Computed values

CsCl-type NpAs in Pm-3m by PET-OMat-S (machine-learned potential) -> bulk modulus 87 GPa [measured: NpAs (Fm-3m): bulk modulus = 70 GPa (high-pressure X-ray diffraction)]
tetragonal Lu4SiSe3 in I4/mmm, No. 139 by PET-OMat-S (machine-learned potential) -> bulk modulus 77 GPa
rhombohedral Al13C2 in R-3m, No. 166 by r2SCAN -> bulk modulus 72 GPa
trigonal Mn2PbCl6 in P-31m, No. 162 by PBEsol -> bulk modulus 39 GPa
AgSc2CSn in P4/mmm by r2SCAN -> bulk modulus 103 GPa
monoclinic Sn4AgAuNi2 in P2/m, No. 10 by PBEsol -> bulk modulus 106 GPa
LiTi2PbO6 in C2/c by MACE-MPA-0 (machine-learned potential) -> bulk modulus 71 GPa
As2SeTe2 in R-3m, on the lattice of Sc2SeTe2 by optB88-vdW -> bulk modulus 33 GPa